Calculated properties

Calculations on RuIn3 (P42/mnm) (-2.4% biaxial strain in the (110) plane) with LDA (remark: doubtful: the gap is so narrow that the bands may be crossed or inverted) yield a calculated minimum direct band gap of 0.334 eV.
Calculations on Li2CaI4 (C2/m, #12) with PBEsol yield a calculated minimum direct band gap of 3.895 eV.
With PBEsol, we obtain for Ba3In2As3P (C2) (at 2 GPa) a calculated minimum direct band gap of 0.876 eV.
Calculations on YScAlN3 (P3m1) (-0.8% uniaxial strain along [1-100]) with SCAN0 yield a calculated minimum direct band gap of 3.636 eV.
Calculations on K2CdSiSe4 (I-42m, #121) with HSE06 yield a calculated minimum direct band gap of 3.401 eV.
With HSE06+D3(BJ), we obtain for PtS2 (P63mc) (+0.8% biaxial strain in the (0001) plane) a calculated minimum direct band gap of 1.865 eV.
Calculations on AgGa3As2Te2 (P-4m2, #115) with MS2 yield a calculated minimum direct band gap of 0.154 eV.
With HSE06, we obtain for zinc telluride (ZnTe) (R3m, #160) a calculated minimum direct band gap of 2.246 eV. Experimentally, ZnTe (F-43m) has a band gap of 2.39 eV (2 K).
With HSE06, we obtain for MgHg2SeTe2 (P3m1, #156) a calculated minimum direct band gap of 0.300 eV and a reciprocal of the direction-averaged inverse hole effective mass of 0.104 m_e.
With optB88-vdW, we obtain for Li2AgAsS4 (I-42m, #121) (biaxially strained by +3% in the (100) plane) a calculated minimum direct band gap of 1.651 eV.
With WC, we obtain for MgBe2ZnS4 (P-42m) (+2% biaxial strain in the (001) plane, other dimensions held) a calculated minimum direct band gap of 3.087 eV.
Calculations on CoAlO3 (R-3, #148) (same cell size and shape as TiAlO3) with HSE06 yield a calculated minimum direct band gap of 4.128 eV.
Calculations on NaScSTe (Cc, #9) with r²SCAN+SOC yield a calculated minimum direct band gap of 2.064 eV.
With HSE06@PBE, we obtain for Zn3SeTe2 (I-4m2, #119) a calculated minimum direct band gap of 1.984 eV.
Calculations on Ag3NbS2TeSe (Cm) with HISS yield a calculated minimum direct band gap of 2.762 eV.
Calculations on Ag2SI4 (I4/m, #87) with HSE06 yield a calculated minimum direct band gap of 2.335 eV.